DFT results

formula  symmetry  case  method  remark  result  experimental value
hcp Ni  P63/mmc  -0.8% biaxial strain in the (11-20) plane  PBEsol  -  lattice parameter a 2.436 angstrom; c 3.982 angstrom; crystal density 9.450 g/cm^3; mean nearest-neighbour (NN) spacing 2.436 angstrom; minimum distance from Ni to its nearest neighbors 2.436 angstrom; longest Ni–X distance (X = first-shell neighbor) 2.465 angstrom  unstrained Ni (hexagonal, P63/mmc): a = 2.5, c = 4.09 Å (condensed from nickel vapour); unstrained Ni (α): density = 8.9 g/cm³ (293 K)
NbN  Fm-3m  -  rev-vdW-DF2  -  K0 314 GPa  bulk modulus = 292 GPa (single crystal, from measured single-crystal elastic constants)
B2 TiRu  -  -  PBE  -  lattice parameter a 3.081 angstrom; crystal density 8.458 g/cm^3; mean nearest-neighbour (NN) spacing 2.668 angstrom  a = 3.07 Å (diffraction)
tetragonal MgCd₄Se₂Te₃  No. 119  -  PET-MAD-S 1.6 (machine-learned potential)  -  K0 41 GPa  -
TaS₂  -  nanosheet  WC  -  D(E) averaged from about 0.2 eV below to about 0.2 eV above EF 0.748 states/eV per atom; average in-plane Young's modulus of the sheet 107.6 N/m  -
ZnTe  F-43m  -  r2SCAN  -  K0 50 GPa  bulk modulus = 51 GPa (cubic ZnS type, mean cation polyhedral modulus, equals crystal's by symmetry)
hexagonal PdPtSi  No. 189  -  PBE  -  D(E) averaged from about 0.2 eV below to about 0.2 eV above EF 0.181 states/eV per atom  -
triclinic Na₇LiB₄O₁₀  No. 1  ε_biax = -1% in the (001) plane  PBEsol  -  calculated band gap 3.62 eV  -
monoclinic AgBiO₂  No. 15  constrained to the NaBiO₂ lattice  MACE-MPA-0 (machine-learned potential)  without LO-TO splitting  highest phonon wavenumber at q = 0 (without LO–TO splitting) 406 cm⁻¹  -
PbGe7  P3m1  +3.6% uniaxial strain along [1-100], other dimensions held  r2SCAN  -  D(E) averaged from about 0.2 eV below to about 0.2 eV above EF 0.117 states/eV per atom  -
4H-SnSe₂  No. 186  -  PBE+D3(BJ)  -  formation enthalpy -0.37 eV atom⁻¹  SnSe2 (P-3m1): formation enthalpy = -124.7 kJ/mol (298 K)
CeNi4Si  Cmmm  -  rSCAN  doubtful: it includes the strain energy of another functional's geometry  formation enthalpy -0.55 eV atom⁻¹  -
w-BN  -  ε_biax = +2.4% in the (0001) plane  PET-OMAD-S (machine-learned potential)  -  total energy per atom referenced to zero strain 20.57 meV atom⁻¹; average of the two in-plane principal stresses (tension taken as positive) 22.02 GPa  -
SnMoSe₄  -  nanosheet  LDA  -  D(E) averaged from about 0.2 eV below to about 0.2 eV above EF 0.323 states/eV per atom  -
PbIrPAs  P3m1  -  r2SCAN  -  volume 25.1 Å3/atom  -
MoO₃  -  nanosheet  PBE  -  ionization potential (IP) 8.49 eV  -
monoclinic LiNbO₃  No. 12  +1.6% axial strain along [010] at fixed cross-section  PBEsol  doubtful  average electron effective mass 3.59 mₑ  -
rhombohedral PbNb₂O₆  No. 146  -  PBE  -  formation enthalpy -2.43 eV atom⁻¹  -
orthorhombic Mn₂CoNiP₂  No. 31  ε_biax = +4.5% in the (001) plane  PBEsol  -  lattice parameter a 3.566 angstrom; lattice parameter b 6.035 angstrom; c 6.425 angstrom; crystal density 6.953 g/cm^3; mean nearest-neighbour (NN) spacing 2.215 angstrom; minimum distance from Co to its nearest neighbors 2.149 angstrom  -
orthorhombic Y₃Sc₄GaN₈  No. 47  +1% axial strain in the [100] direction  PBEsol  -  volume 12.3 Å3/atom  -
Bi2MnFeO6  P4/mmm  at 4 GPa  PBE  -  dilatation ΔV/V -2.258 %  -
monoclinic Ca₄ScNbSe₈  No. 12  -  PET-MAD-S 1.6 (machine-learned potential)  -  volume 27.0 Å3/atom  -
orthorhombic MnCo₃Pt₂Pd₂  No. 47  -  AM05  doubtful: it includes the strain energy of another functional's geometry  formation enthalpy -0.01 eV atom⁻¹  -
trigonal Ga₂AlAs₃  No. 156  -  PBE+D4  -  volume 22.8 Å3/atom  -